DFT (PBEsol) predicts that RbMg<sub>4</sub>PAs<sub>2</sub> (space group P4/mmm, tetragonal) has an average volume per atom of 24.9 A^3/atom.
DFT (PBEsol) predicts that WFe<sub>3</sub> (space group Pm-3m, cubic) has an average volume per atom of 11.4 A^3/atom.
r²SCAN+rVV10+SOC gives LiTlI<sub>2</sub> (space group Cmcm, orthorhombic) an average volume per atom of 35.6 A^3/atom.
PET-OMAD-S (machine-learned potential) gives cubic NbC (biaxial ε<sub>∥</sub> = -1%, (110) plane) an average volume per atom of 10.9 A^3/atom. Measurements on unstrained NbC (Fm-3m) find a volume of 11.16 Å³/atom (diffraction).
r²SCAN-L gives V<sub>3</sub>Re (space group Fm-3m, cubic) an average volume per atom of 13.6 A^3/atom.
r2SCAN meta-GGA predicts that Mg3Cd3Pt4Au2 (space group I4/mmm) has an average volume per atom of 16.9 A^3/atom.
TM gives SrCuSb (space group P-6m2, hexagonal) an average volume per atom of 25.5 A^3/atom.
r2SCAN meta-GGA gives CaAlGa<sub>3</sub>O<sub>7</sub> (space group P1, triclinic) an average volume per atom of 13.2 A^3/atom.